{"formula": "trigonal PbSi₅", "sg": "P3m1", "case": "+2.4% uniaxial strain along [0001]", "xc": "DFT (LDA)", "density of states within about 0.2 eV of the Fermi level [states/eV per atom]": 0.190}
{"formula": "tetragonal platinum dialuminide", "sg": "I4/mmm", "xc": "PBE+SOC", "density of states within about 0.2 eV of the Fermi level [states/eV per atom]": 0.245, "mean Fermi velocity [10⁵ m/s]": 9.296}
{"formula": "cubic AgAu₂Sn", "sg": "F-43m", "xc": "DFT (PBE)", "remark": "doubtful", "density of states within about 0.2 eV of the Fermi level [states/eV per atom]": 0.263}
{"formula": "CoNi2Si6", "sg": "P-3m1", "xc": "DFT (r2SCAN)", "density of states within about 0.2 eV of the Fermi level [states/eV per atom]": 0.134}
{"formula": "trigonal Re₇V₃", "sg": "P3m1", "xc": "DFT (PBEsol)", "density of states within about 0.2 eV of the Fermi level [states/eV per atom]": 1.276}
{"formula": "cubic AgTe₃", "sg": "Im-3m", "case": "+1.5% uniaxial strain along [111], other dimensions held", "xc": "DFT (PBE)", "remark": "doubtful", "density of states within about 0.2 eV of the Fermi level [states/eV per atom]": 0.422, "mean Fermi velocity [10⁵ m/s]": 8.002}
{"formula": "trigonal S₂Se₂TaW", "sg": "P3m1", "case": "-1.5% biaxial strain in the (0001) plane", "xc": "DFT (r2SCAN)", "remark": "doubtful: the average over energy may be far from the value at the Fermi level itself, and can even change the other way", "density of states within about 0.2 eV of the Fermi level [states/eV per atom]": 0.412}
{"formula": "CoPS3", "sg": "C2/m", "xc": "DFT (PBE)", "density of states within about 0.2 eV of the Fermi level [states/eV per atom]": 0.398}
{"formula": "B2 MgY", "sg": "Pm-3m", "xc": "LDA (VWN)", "density of states within about 0.2 eV of the Fermi level [states/eV per atom]": 1.269, "mean Fermi velocity [10⁵ m/s]": 2.936}
{"formula": "B1 iron(II) oxide", "experiment": "ordered moment 4.03 μB (for Fe, for the composition Fe₀.₉₉O, at 8 K, by neutron diffraction, on a powder)", "xc": "DFT (r2SCAN)", "density of states within about 0.2 eV of the Fermi level [states/eV per atom]": 0.543, "mean Fermi velocity [10⁵ m/s]": 3.631, "spin polarisation near the Fermi level [%]": -100, "largest spin moment on one atom [μB]": 3.665}
{"formula": "tetragonal Pb₂Pd", "sg": "I4/mcm", "case": "at 0.5 GPa", "experiment": "Pb2Pd (I4/mcm) at ambient pressure: melting point 735 K", "xc": "DFT (PBEsol)", "density of states within about 0.2 eV of the Fermi level [states/eV per atom]": 0.487, "melting point [K]": 760.3}
{"formula": "trigonal titanium diselenide", "sg": "P-3m1", "case": "on the lattice of SnSe2", "xc": "r2SCAN+rVV10", "remark": "doubtful", "density of states within about 0.2 eV of the Fermi level [states/eV per atom]": 0.168}
{"formula": "cubic gold", "sg": "Fm-3m", "case": "+0.8% uniaxial strain along [001]", "xc": "DFT (PBE)", "density of states within about 0.2 eV of the Fermi level [states/eV per atom]": 0.293, "mean Fermi velocity [10⁵ m/s]": 13.28, "energy relative to the unstrained cell [meV/atom]": 0.126, "uniaxial stress, positive in tension [GPa]": 0.270}
{"formula": "ThAu2", "sg": "P6/mmm", "xc": "DFT (LDA)", "density of states within about 0.2 eV of the Fermi level [states/eV per atom]": 0.609, "mean Fermi velocity [10⁵ m/s]": 4.810}
{"formula": "tetragonal Co₂PrSi₂", "sg": "I4/mmm", "case": "on the lattice of PrAg2Si2", "xc": "DFT (PBE)", "density of states within about 0.2 eV of the Fermi level [states/eV per atom]": 2.245, "spin polarisation near the Fermi level [%]": 77.83, "largest spin moment on one atom [μB]": 2.083}
{"formula": "cubic Ag₄Pt", "sg": "Im-3m", "xc": "DFT (r2SCAN)", "density of states within about 0.2 eV of the Fermi level [states/eV per atom]": 0.241}
{"formula": "rhombohedral CeZr", "sg": "R-3m", "case": "+1% biaxial strain in the (0001) plane", "xc": "RPBE", "density of states within about 0.2 eV of the Fermi level [states/eV per atom]": 2.304, "mean Fermi velocity [10⁵ m/s]": 2.755}
{"formula": "rhombohedral Co₃NiSi₄", "sg": "R3", "case": "-0.75% biaxial strain in the (0001) plane", "xc": "DFT (PBEsol)", "density of states within about 0.2 eV of the Fermi level [states/eV per atom]": 0.390, "energy relative to the unstrained cell [meV/atom]": 1.674, "mean in-plane stress, positive in tension [GPa]": -3.356}
{"formula": "D022 TiAl3", "sg": "I4/mmm", "case": "-1.6% uniaxial strain along [110]", "xc": "DFT (LDA)", "density of states within about 0.2 eV of the Fermi level [states/eV per atom]": 0.408, "mean Fermi velocity [10⁵ m/s]": 4.787, "energy relative to the unstrained cell [meV/atom]": 3.536, "uniaxial stress, positive in tension [GPa]": -4.844}
{"formula": "cubic nickel", "sg": "Fm-3m", "experiment": "ordered moment 0.6 μB (for Ni, reduced to saturation at 0 K), shear modulus 78 GPa (approximate), Young's modulus 210 GPa (fcc)", "xc": "DFT (LDA)", "density of states within about 0.2 eV of the Fermi level [states/eV per atom]": 1.776, "mean Fermi velocity [10⁵ m/s]": 2.726, "spin polarisation near the Fermi level [%]": -80.42, "largest spin moment on one atom [μB]": 0.689, "shear modulus (Hill average) [GPa]": 113.9, "Young's modulus (Hill average) [GPa]": 298.0}
{"formula": "HfSe₈Ti₂Zr", "case": "isolated sheet", "xc": "DFT (PBE)", "remark": "doubtful", "density of states within about 0.2 eV of the Fermi level [states/eV per atom]": 0.170}
{"formula": "rhombohedral C₂Ge₃", "sg": "R3m", "xc": "rev-vdW-DF2", "density of states within about 0.2 eV of the Fermi level [states/eV per atom]": 0.186}
{"formula": "MoC", "sg": "P63/mmc", "xc": "RPBE", "density of states within about 0.2 eV of the Fermi level [states/eV per atom]": 0.331}
{"formula": "trigonal GaGe₂SbTe₅", "sg": "P3m1", "case": "+1.5% biaxial strain in the (0001) plane", "xc": "LAK", "remark": "doubtful", "density of states within about 0.2 eV of the Fermi level [states/eV per atom]": 0.202}
{"formula": "cubic Cd₃Ta", "sg": "Pm-3m", "xc": "DFT (PBE)", "density of states within about 0.2 eV of the Fermi level [states/eV per atom]": 0.385, "mean Fermi velocity [10⁵ m/s]": 5.202}
{"formula": "IrCoAl4", "sg": "Cmmm", "case": "+1.5% uniaxial strain along [100]", "xc": "DFT (PBE)", "density of states within about 0.2 eV of the Fermi level [states/eV per atom]": 0.416}
{"formula": "rhombohedral lanthanum ferrite", "sg": "R-3c", "case": "at 3 GPa", "xc": "DFT (PBEsol)", "remark": "doubtful", "density of states within about 0.2 eV of the Fermi level [states/eV per atom]": 0.557}
{"formula": "cubic Cu₄ScY₃", "sg": "Im-3m", "case": "-3% biaxial strain in the (001) plane", "xc": "DFT (LDA)", "density of states within about 0.2 eV of the Fermi level [states/eV per atom]": 0.620, "mean in-plane stress, positive in tension [GPa]": -4.077}
{"formula": "LaNbS4", "sg": "Cm", "case": "at 1.5 GPa", "xc": "DFT (PBE)", "density of states within about 0.2 eV of the Fermi level [states/eV per atom]": 0.533}
{"formula": "L12 Fe₃Ge", "xc": "DFT (PBE)", "remark": "doubtful", "density of states within about 0.2 eV of the Fermi level [states/eV per atom]": 0.780, "spin polarisation near the Fermi level [%]": -20.11}
{"formula": "cubic indium", "sg": "Fm-3m", "xc": "DFT (r2SCAN)", "density of states within about 0.2 eV of the Fermi level [states/eV per atom]": 0.428, "mean Fermi velocity [10⁵ m/s]": 15.20, "elastic constant C11 [GPa]": 41.62, "elastic constant C12 [GPa]": 43.57, "elastic constant C44 [GPa]": 6.75}
{"formula": "tetragonal AlCuPt₂", "sg": "P4/mmm", "xc": "DFT (r2SCAN)", "density of states within about 0.2 eV of the Fermi level [states/eV per atom]": 0.184, "mean Fermi velocity [10⁵ m/s]": 6.475}